| Crystal | Symmetry | Case | Method | Remark | Result | expt. |
|---|---|---|---|---|---|---|
| Al4CuRu | I422, no. 97 | V_{Cu}^{0}, 24-atom supercell, referenced to the pure elements | DFT (PBEsol) | - | energy of formation 1.2 eV | - |
| hexagonal Gd2O3 | P-3m1 | La substituting for Gd, 1 in 12 | r2SCAN+D3(BJ)-ATM | - | net spin magnetization integrated over the cell 77 μB; largest atomic spin magnetic moment 6.835 μB | - |
| Pt2HfSe2S3Te | Cm, no. 8 | - | PET-OMAD-S (machine-learned potential) | doubtful: it includes the strain energy of another functional's geometry | formation energy per atom -0.7 eV per atom | - |
| NiCoSi2 | - | slab model of the (010) surface, slab thickness of about 12 Å, indexed in the ordered cell, Co atoms nearest the surface replaced with Ir | DFT (PBEsol) | - | workfunction 4.7 eV | - |
| Ge2SSe | P21/m | sheet, 2 layers | rev-vdW-DF2 | - | mean nearest-neighbour (NN) spacing 2.477 Å; geometric thickness (center to center of the outermost atoms) 8.165 Å; avg. interlayer spacing 5.490 Å | - |
| ordered W0.5Mo0.5S2 | - | 2D sheet | revPBE | - | electron affinity (EA) 4.1 eV | - |
| α-LiGaO2 | R-3m | - | MS2 | - | computed band-gap energy 4.3 eV | LiGaO2 (orthorhombic, Pna21): band gap = 5.6 eV |
| Pt3Ru5 | C2, no. 5 | Au_{Pt} (site 1 of 2), dopant: Au, 8.33% | DFT (PBEsol) | - | lattice parameter a 9.159 Å; cell parameter along the b axis 4.714 Å; c 5.453 Å; avg. dopant–NN distance (12 neighbors) 2.749 Å; ΔV_atom/V_atom 0.397 % | - |
| WTe2 | - | 2D sheet | DFT (PBEsol) | - | lattice parameter a 3.495 Å; geometric thickness (center to center of the outermost atoms) 3.622 Å | - |
| TaNbAl6 | C2/m | (010) surface, 5.8 Å film | DFT (PBE) | - | workfunction 4.4 eV | - |
| Ga2In3PAs4(100) surface | Imm2, no. 44 | t_film = 8.4 Å | DFT (PBE) | - | surface energy σ 0.5 J/m^2 | - |
| chalcopyrite CuBS2 | - | Be_{B}, 1 out of 8 | r2SCAN meta-GGA | - | net spin magnetization integrated over the cell 0.923 μB; largest atomic spin magnetic moment 0.068 μB | - |
| FeMnP2S6 | C2, no. 5 | 2D sheet, 2 monolayers | rev-vdW-DF2 | - | density of states N(E) averaged over approximately E_F ± 0.2 eV 0.730 states/eV per atom; spin polarization ratio near the Fermi energy -3.99 %; largest atomic spin magnetic moment 3.908 μB | - |
| RhNiAs | P4/nmm | (001) surface, 12.2 Å film | DFT (PBEsol) | - | mean nearest-neighbour (NN) spacing 2.396 Å; film thickness measured between the outermost atomic centers 10.18 Å; minimum nearest-neighbour distance 2.350 Å | - |
| ordered W0.75Mo0.25S2 | Pmm2, no. 25 | - | PBE0 | - | computed widest band gap in the vicinity of the Fermi level 2.021 eV; computed E_LUMO − E_HOMO 2.021 eV | W0.75Mo0.25S2 (alloy, P63/mmc): optical gap = 1.9 eV (1 layer, reflectance contrast at room temperature) |
| WZrC | P3m1, no. 156 | - | SevenNet-l3i5 (machine-learned potential) | without LO-TO splitting | highest-frequency Γ mode without LO–TO splitting 472 1/cm | - |
| HgCd4STe4 | Imm2, no. 44 | - | DFT (PBEsol) | - | volume per atom 32 Å³ per atom | - |
| ordered Cd0.75Hg0.25Se | P3m1, no. 156 | Ga_{Cd} (site 1 of 3), 1 out of 12 | PET-MAD-S 1.6 (machine-learned potential) | - | substitutional energy 0.3 eV | - |
| InAu2Lu | Fm-3m, no. 225 | Al_{In}, dopant: Al, 12.5% | DFT-LDA | - | density of states N(E) averaged over approximately E_F ± 0.4 eV 0.366 states/eV per atom | - |
| MoPt | - | (001) film, about 10 Å thick ({10-10} on the underlying hexagonal axes), with Ge for the outermost Pt | DFT-LDA | - | mean nearest-neighbour (NN) spacing 2.706 Å; geometric thickness (center to center of the outermost atoms) 7.933 Å; first-neighbor distance from a substitutional site to the film's host atoms 2.704 Å | - |
| C(110) surface | Fd-3m, no. 227 | H-capped slab of thickness 18.9 Å | DFT (PBEsol) | - | ionization energy 2.9 eV | - |
| Pt3SrBa2Sb3 | R32, no. 155 | - | DFT (PBEsol) | - | density of states N(E) averaged over approximately E_F ± 0.4 eV 0.549 states/eV per atom; VRH shear modulus G 23.05 GPa; Young's modulus (Voigt–Reuss–Hill average) 61.92 GPa; maximum zone-centre vibrational frequency of the computational cell 194.8 1/cm; ΔH_mix relative to BaPtSb (P-6m2) and SrPtSb (P-6m2) 10.22 meV atom⁻¹; isotropic Poisson ratio (VRH) 0.343 | - |
| Cd3ZnK4O6 | P1, no. 1 | - | PBE+D3(BJ) | - | formation energy per atom -1.3 eV per atom | - |
| Al2Ga2PN3 | I-42m, no. 121 | - | PW91 | doubtful: it includes the strain energy of another functional's geometry | ΔH_mix relative to GaAlP2 (P-4m2) and GaAlN2 (P-4m2) 212.5 meV atom⁻¹ | - |
| Ni2CoRuSi8 | Cmmm, no. 65 | - | r2SCAN meta-GGA | - | density of states N(E) averaged over approximately E_F ± 0.4 eV 0.249 states/eV per atom | - |
| ordered Ge2.5Sn0.5N4 | Pm, no. 6 | V_{N}^{0} (site 5 of 8), supercell of 28 atoms | DFT (PBEsol) | doubtful: the moment doesn't fit the electron count, so bands are partly filled on this k-mesh | net spin magnetization integrated over the cell 0.556 μB; largest atomic spin magnetic moment 0.198 μB | - |
| rhombohedral GeTe | - | Bi_{Te}, 1 out of 16 | DFT (PBEsol) | - | computed widest band gap in the vicinity of the Fermi level 0.353 eV | undoped GeTe (R3m): optical gap = 0.8 eV (crystalline, approximate absorption edge, probably Burstein-shifted above the true gap) |
| L12 NiFe3 | Pm-3m, no. 221 | - | DFT (PBEsol) | - | density of states N(E) averaged over approximately E_F ± 0.2 eV 1.429 states/eV per atom; spin polarization ratio near the Fermi energy 15.72 %; largest atomic spin magnetic moment 1.860 μB | - |
| CuNi3I8 | C2/m | sheet, 2 layers | PBE+D3(BJ) | - | mean nearest-neighbour (NN) spacing 2.700 Å; geometric thickness (center to center of the outermost atoms) 9.726 Å; avg. interlayer spacing 6.441 Å | - |
| Si3CGe2(100) surface | Imm2, no. 44 | t_film = 7.2 Å | MS2 | - | electron affinity (EA) 4.7 eV | - |
| ScMg3(111) surface | Pm-3m, no. 221 | t_film = 7.8 Å | r2SCAN meta-GGA | - | density of states N(E) averaged over approximately E_F ± 0.2 eV 0.841 states/eV per atom | - |
| AlSc3Y2N6(010) surface | C2/m, no. 12 | t_film = 14.6 Å | r2SCAN meta-GGA | - | ionization energy 2.9 eV | - |